When hexagonal GeTe (germanium(II) telluride) (P63/mmc, #194) is calculated with PBE, the density is 5.989 g/cm³, the mean distance to the nearest neighbour is 3.031 Å, the lattice constant a is 4.192 Å, the lattice constant c is 7.296 Å and the shortest distance from Ge to another atom is 3.031 Å. In the lab, GeTe (rhombohedral, low-temperature, R3m) shows a density of 6.2 g/cm³ (experimental density).

We ran PBEsol+D3(BJ) on 8H-ZnS (P63mc) (+1% biaxial strain in the (0001) plane) and found that its calculated smallest direct gap is 2.312 eV. Measurements on unstrained ZnS (8H, P63mc) find a band gap of 3.83 eV.

When orthorhombic CoPt2Ni (Pmmm, #47) (biaxially strained by +3% in the (100) plane) is calculated with EAM (force field), the volume is 13.1 Å³ per atom.

We ran SevenNet-0 (machine-learned potential) on monoclinic Co4HfZrSi4 (C2/m, #12) (+5.4% [001]/[010] shear strain) and found that its energy relative to the unstrained cell is 8.342 meV/atom and its shear stress is 3.756 GPa.

When trigonal Ru2PtNi (P3m1, #156) is calculated with PET-OMat-S (machine-learned potential), the formation energy is 0.03 eV per atom.

We ran PBEsol on Fe3Sn (P63/mmc) and found that its density of states within about 0.2 eV of the Fermi level is 0.646 states/eV per atom, its spin polarisation near the Fermi level is -10.63 % and its largest spin moment on one atom is 2.196 μB. In the lab, Fe3Sn (P63/mmc) shows an ordered moment of 2.2 μB (for Fe, saturation magnetisation).

We ran PET-OMAD-S (machine-learned potential) on trigonal NbSnC2 (P-3m1, #164) and found that its elastic constant C44 is 69.53 GPa, its Poisson's ratio (Hill average) is 0.304, its longitudinal speed of sound in a polycrystal is 5.657 km/s, its transverse speed of sound in a polycrystal is 3.001 km/s and its elastic Debye temperature is 410.5 K.

When trigonal MgZn2Se3 (P3m1, #156) is calculated with LDA, the calculated smallest direct gap is 1.353 eV.

We ran PBE on ilmenite nickel titanium trioxide (uniaxial strain ∥ [1-100]: +2.4%, transverse dimensions constant) (remark: doubtful) and found that its hole mass (harmonic mean over directions) is 7.227 m_e.

We ran PBEsol on defect chalcopyrite HgAl2S4 (P = 2 GPa) and found that its hole mass (harmonic mean over directions) is 0.478 m_e.

We ran r2SCAN on rock-salt AgCl (Fm-3m) (remark: without LO-TO splitting) and found that its highest zone-center phonon frequency is 121 cm⁻¹. As measured, it has a highest zone-centre phonon of 119 cm⁻¹ (25 K, far-infrared reflection).

When Zr3Cu (Pm-3m) (-0.5% uniaxial strain along [111]) is calculated with PBE, the density of states within about 0.2 eV of the Fermi level is 1.264 states/eV per atom and the mean Fermi velocity is 2.839 10⁵ m/s.

We ran PET-OMAD-S (machine-learned potential) on pyrochlore lanthanum dititanate (Fd-3m, #227) (biaxially strained by +3% in the (001) plane) and found that its energy relative to the unstrained cell is 12.65 meV/atom and its mean in-plane stress, positive in tension is 4.634 GPa.

We ran MACE-MPA-0 (machine-learned potential) on HfMo2C2Si (P3m1) and found that its lowest optical phonon at the zone centre (negative if imaginary) is 99.12 cm⁻¹.

We ran rVV10 on Pb2TiSnO6 (P4mm) (+2% uniaxial strain along [110]) and found that its lattice constant a is 3.958 Å, its mean distance to the nearest neighbour is 2.077 Å, its shortest distance from Sn to its first shell of neighbours is 1.980 Å and its longest distance from Sn to its first shell of neighbours is 2.079 Å.

We ran SevenNet-0+D3(BJ) (machine-learned potential) on LaNdO3 (P3m1) and found that its shear modulus (Hill average) is 35.23 GPa, its Young's modulus (Hill average) is 96.12 GPa, its elastic constant C11 is 190.5 GPa, its elastic constant C12 is 124.6 GPa, its elastic constant C13 is 83.95 GPa and its elastic constant C33 is 134.6 GPa.

When rhombohedral InGaAl2O6 (R3, #146) (ε_[1-100] = +1.5%, uniaxial) is calculated with HSE06@PBE, the calculated smallest direct gap is 4.685 eV.

When trigonal Sr2SiMnO6 (P-3m1, #164) is calculated with PBEsol (remark: not the ground state), the elastic constant C11 is 185.1 GPa, the elastic constant C12 is 60.18 GPa, the elastic constant C13 is 17.16 GPa, the elastic constant C33 is 332.5 GPa, the elastic constant C44 is -18.59 GPa and the largest spin moment on one atom is 2.355 μB.

When Cd4SSe2Te (P3m1) (-0.75% biaxial strain in the (0001) plane) is calculated with r2SCAN, the volume is 29.3 Å³ per atom.

When YSc2InN4 (P2/m) (-0.5% uniaxial strain along [001]) is calculated with PBE, the volume is 12.7 Å³ per atom.

When CaCl2-type CaBr2 (Pnnm) (+2.4% biaxial strain in the (100) plane) is calculated with PBEsol, the calculated band gap is 4.41 eV.

When GaAs (gallium monoarsenide) (P = 4 GPa) is calculated with PBE (remark: doubtful), the volume is 22.7 Å³ per atom. In experiments on GaAs (F-43m) at ambient pressure, the volume is 22.59 Å³/atom (diffraction).

When orthorhombic SbVCl4I4 (Pmmm, #47) (+1.5% [100]/[001] shear strain) is calculated with PBE+D3(BJ), the density of states within about 0.2 eV of the Fermi level is 0.386 states/eV per atom, the spin polarisation near the Fermi level is 34.41 %, the largest spin moment on one atom is 1.046 μB, the energy relative to the unstrained cell is 0.247 meV/atom and the shear stress is 0.175 GPa.

We ran LDA on a 2D sheet of MoO3 (molybdic anhydride) and found that its electron affinity is 6.95 eV.